Computed values

rhombohedral CrMo3F12 in No. 148
functional: GGA-PBE
density: 3.96 g/cm³
energy above competing phases: 8 meV/atom
cohesive energy: 4.64 eV/atom

KMoS2 in P-1, no spin
functional: r²SCAN
density: 4.20 g/cm³
cohesive energy: 4.10 eV/atom

Fe3OCl5 in Cm
functional: r2SCAN+rVV10
remark: the magnetic order is undecided
largest atomic moment: 3.42 μB
magnetisation: 0.28 T
size of the spin polarisation at Fermi level: 26 %
lead of parallel spins over the best other order: -41 meV per magnetic atom

orthorhombic PtCdPb in No. 62
functional: r²SCAN
shear modulus: 24 GPa
Young's modulus: 65 GPa

tetragonal CrAsO4 in No. 109, start: r²SCAN
functional: DFT (r2SCAN)
band gap of the r2SCAN run from which G0W0 starts: 0.45 eV

monoclinic RbNaY2O4 in No. 10
functional: r²SCAN
magnetic moment: 0.00 μB per atom

Tc2FeSb in Fm-3m
functional: GGA-PBE
density: 10.19 g/cm³
energy above competing phases: 161 meV/atom
cohesive energy: 5.20 eV/atom
states at Fermi level: 0.72 per eV per atom

graphite (C) in No. 194
functional: r2SCAN+D3
density: 2.27 g/cm³
energy above competing phases: 0 meV/atom
states at Fermi level: 0.00 per eV per atom
experimental value: density 3.51 g/cm³ (lonsdaleite (hexagonal diamond), calculated density)

Ba2Sr48Zn21 in P2/m
functional: r²SCAN
density: 3.29 g/cm³
energy above competing phases: 32 meV/atom
cohesive energy: 1.80 eV/atom
states at Fermi level: 1.03 per eV per atom

monoclinic C3NI in No. 11
functional: r2SCAN+rVV10
computed least direct gap: 3.35 eV

orthorhombic LuOBr in No. 59
functional: rev-vdW-DF2
density: 6.57 g/cm³
energy above competing phases: 44 meV/atom

orthorhombic VOsP in No. 62
functional: r²SCAN
volume: 13.5 Å³ per atom

(H3O)Cl3 in R3m
functional: r2SCAN+D4
volume: 22.1 Å³ per atom

rhombohedral Rb2O in No. 166
functional: vdW-DF3-opt2
volume: 28.1 Å³ per atom
experimental value: Rb2O (Fm-3m): volume 25.52 Å³/atom (diffraction)

monoclinic LiCuFe2Se4 in No. 7
functional: r2SCAN+rVV10
magnetic moment: 0.00 μB per atom

tetragonal Rh3Sn in No. 139
functional: r²SCAN
magnetic moment: 0.00 μB per atom

trigonal BiAuSe2 in No. 164
functional: HSEsol
computed band gap: 0.28 eV

Na3NbO4 in I-42m
functional: r²SCAN
density: 2.95 g/cm³
cohesive energy: 5.00 eV/atom
experimental value: Na3NbO4 (monoclinic, C2/m): density 3.84 g/cm³

tetragonal RbAlTiO4 in No. 82
functional: r²SCAN
magnetic moment: 0.00 μB per atom

Sc5Rh2Cd5 in F-43m, no spin
functional: r²SCAN
formation energy: -0.48 eV per atom

rhombohedral PbSiF6 in No. 146
functional: GGA-PBE
density: 4.57 g/cm³
cohesive energy: 4.67 eV/atom

trigonal MnCr2CN2 in No. 156
functional: GGA-PBE
shear modulus: 225 GPa
Young's modulus: 558 GPa

LiCrPO4 in Pnma
functional: r2SCAN+U
magnetic moment: 0.00 μB per atom

monoclinic Zr2NiP in No. 11
functional: r²SCAN
density: 6.37 g/cm³
energy above competing phases: 165 meV/atom
cohesive energy: 5.77 eV/atom
states at Fermi level: 0.55 per eV per atom

rhombohedral InCrO3 in No. 161, start: HSE06
functional: spin-polarised G0W0@HSE06
margin from the conduction edge up to the lowest empty d level by G0W0 from HSE06: 0.90 eV

hexagonal SrPaTaO6 in No. 188
functional: r²SCAN
volume: 16.0 Å³ per atom

tetragonal URuPtGaSi in No. 129
functional: r²SCAN
volume: 17.6 Å³ per atom

chalcopyrite CuGaSe2
functional: GGA-PBE
magnetic moment: 0.00 μB per atom

monoclinic NiMn(CN)3 in No. 12
functional: r²SCAN
magnetic moment: 0.00 μB per atom

rhombohedral SrTeO3 in No. 161
functional: r2SCAN+rVV10
density: 5.46 g/cm³
energy above competing phases: 73 meV/atom
cohesive energy: 4.69 eV/atom
experimental value: SrTeO3 (phase not stated): density 4.82 g/cm³

monoclinic Zn2SiS4 in No. 7
functional: GGA-PBE
computed least direct gap: 2.68 eV

monoclinic Rb6K3Rh2O9 in No. 12
functional: r²SCAN
computed band gap: 0.22 eV